Simulation summary

PtFe$_{6}$Ni$_{7}$ (#123) | DFT (r2SCAN) | net moment: 1.57 μB/atom
Sr$_{3}$Al$_{2}$O$_{6}$ (#139), -1.2% equibiaxial strain in (100) | MS0 | calculated band gap: 2.73 eV; vs experiment: unstrained Sr3Al2O6 (Pa-3): band gap = 6.3 eV
Ni$_{4}$CoAl$_{5}$ (#123) | r2SCAN+rVV10 | volume: 11.6 Å³/atom
NbPdSi (#74) | optB88-vdW | density of states within about 0.2 eV of the Fermi level: 0.595 states/eV per atom
La$_{4}$PdO$_{7}$ (#12), ε_[001] = -1%, uniaxial | hybrid DFT (HSE06) | calculated smallest direct gap: 2.577 eV | energy relative to the unstrained cell: 0.643 meV/atom | uniaxial stress, positive in tension: -1.192 GPa
Hf$_{3}$ZrSe$_{7}$Te (#156) | DFT-LDA (remark: doubtful: it includes the strain energy of another functional's geometry) | energy of formation: -1.26 eV/atom
Co$_{2}$NiPt$_{2}$ (#160) | DFT-LDA (remark: doubtful: it includes the strain energy of another functional's geometry) | energy of formation: 0.18 eV/atom
CdZrCu$_{4}$ (#216) | BLYP | density of states within about 0.2 eV of the Fermi level: 0.292 states/eV per atom
Au$_{2}$InBi$_{2}$ (#11) | SevenNet-0 (machine-learned potential) (remark: doubtful: it relaxed to a cell whose proportions differ from the given one's by over 8%) | lowest optical phonon at the zone centre (negative if imaginary): 14.55 cm⁻¹
AuSnSb (#156) | PET-OMAD-S (machine-learned potential) | volume: 24.4 Å³/atom
C$_{3}$H$_{6}$N$_{6}$O$_{5}$ (#14), at p = 6 GPa | HSE06+D3(BJ) | calculated band gap: 2.99 eV
FeRh$_{3}$ (#194) | DFT (PBEsol) (remark: not the ground state) | net moment: 0.80 μB/atom
InGa$_{2}$Al$_{3}$As$_{6}$ (#156), ε_[11$\bar{2}$0] = -0.8%, uniaxial | hybrid DFT (HSE06) (remark: doubtful: the cell may not be fully relaxed) | volume: 23.6 Å³/atom
C$_{7}$H$_{3}$ClN$_{2}$O$_{2}$ (#2), +1.5% equibiaxial strain in (001) | DD-RSH-CAM | calculated band gap: 5.83 eV
Ir$_{2}$PtAl$_{3}$ (#123) | hybrid DFT (HSE06) | calculated band gap: 0.00 eV
3R-WS$_{2}$, under +1.5% shear between [1$\bar{1}$00] and [11$\bar{2}$0] | rev-vdW-DF2 | hole mass (harmonic mean over directions): 0.678 m_e | energy relative to the unstrained cell: 1.184 meV/atom | shear stress: 1.411 GPa; vs experiment: WS2 (single layer, P63/mmc): hole mass = 0.39 m_e (monolayer, film, 300 K, parabolic fit of ARPES bands)